First-principles data

With RPBE, we obtain for a free-standing 2D crystal of α-GeSe (space group Pnma) (2 ML) a computed band-gap energy of 1.09 eV. As measured, GeSe (Pnma) has a band gap of 1.26 eV (nanostructure, 4 layers, diffuse reflectance).
With MACE-MPA-0+D3(BJ) (machine-learned potential), we obtain for Al3As3Ga3P2Sb (space group P31m) a G_H of 35.59 GPa, a Young's modulus (Voigt–Reuss–Hill average) of 93.23 GPa, a maximum zone-centre vibrational frequency of the computational cell of 389.9 cm⁻¹, a GaAlAsSb–GaAlAsP mixing energy (P3m1 endmembers as reference) of -10.53 meV per atom, a Poisson's ratio ν_H in the Hill approximation of 0.309 and an empirical Vickers hardness estimate of 5.375 GPa.
With PBEsol, we obtain for the (110) CuHfRuTi surface (space group P4mm) (thickness t = 4.4 Å) a surface energy per unit area of 1.95 J/m^2.
With PBE+D3(BJ), we obtain for the (11-20) surface of CdZnS2 (space group R3m) (4.0 Å film) a conduction band minimum below the vacuum level of 3.54 eV.
Calculations on Mo3WO12 (space group Im-3m) with PBE yield a cell volume per atom of 13.9 Å³ per atom.
Calculations on Si4Sn3Ge (space group Pm) with PBE yield a cell volume per atom of 26.6 Å³ per atom.
With HSEsol, we obtain for the (110) zincblende InP surface (thickness t = 10.4 Å) a computed band-gap energy of 1.59 eV. In the lab, bulk InP (zincblende, F-43m) shows a band gap of 1.42 eV.
With PET-MAD-S 1.6 (machine-learned potential), we obtain for orthorhombic CMo2 an enthalpy of formation of -0.16 eV per atom. Experiment gives it a formation enthalpy of -52.3 kJ/mol (orthorhombic, 298 K).
Calculations on NbCrP (space group Pnma) with PBE yield an average DOS within approximately ±0.4 eV of the Fermi level of 0.786 states/eV per atom, a spin polarisation near the Fermi level of 17.87 % and a largest local magnetic moment (spin contribution) of 1.237 Bohr magnetons.
With PET-OMAD-S (machine-learned potential), we obtain for the (100) surface of WGeSi (space group I4mm) (4.9 Å film) a surface energy per unit area of 2.31 J/m^2.
With rev-vdW-DF2, we obtain for Hf3Se5S (space group P31m) a cell volume per atom of 24.7 Å³ per atom.
Calculations on a neutral vacant Cu site (Va_Cu) in Cu2Si2Th (space group I4/mmm) (supercell of 25 atoms) with AM05 yield an average DOS within approximately ±0.4 eV of the Fermi level of 0.310 states/eV per atom.